Calculated properties

At the PW91 level, a (110) slab of zinc-blende AlP (5.8 Å slab) (remark: doubtful: it includes the strain energy of another functional's geometry) shows a surface energy γ of 1.00 J m-2. At the GGA-PBE level, a (010) slab of TiSnO4 in Cmmm, No. 65 (6.7 Å slab) shows an E_vac − E_VBM of 7.51 eV. At the HSE06@PBE level, a (001) slab of Si (slab thickness 5.4 Å, H-passivated) shows an E_vac − E_VBM of 5.78 eV. At the GGA-PBE level, a (10-10) slab of wurtzite CdSe (14.9 Å slab) shows an EA of 4.58 eV. As measured, CdSe (hexagonal, P63mc) has an electron affinity of 4.95 eV. According to rev-vdW-DF2, SnBiSbTe4 in R3m, No. 160 has an isotropic shear modulus μ (Hill approximation) of 21.32 GPa, a Hill-averaged Young's modulus of 52.75 GPa, a C11 of 69.97 GPa, a C12 of 17.10 GPa and a C13 of 23.19 GPa. At the DFT-LDA level, a (10-10) slab of anti-CdI2-type Ti2O (12.9 Å slab) shows a workfunction of 3.38 eV. At the HSE06@PBE level, a (110) slab of rock-salt NaBr (16.7 Å slab) shows a theoretical Eg^dir of 4.818 eV. Experimentally, bulk NaBr (Fm-3m) has a band gap of 7.1 eV. According to rev-vdW-DF2, Sb substituting for Te (next to 3 W) in WMoTe4 in P-6m2 (1 in 16) has a lattice parameter along the a axis of 3.532 Å, an average bond length at the dopant site (3 nearest neighbors) of 2.776 Å and a change in average atomic volume of -0.780 %.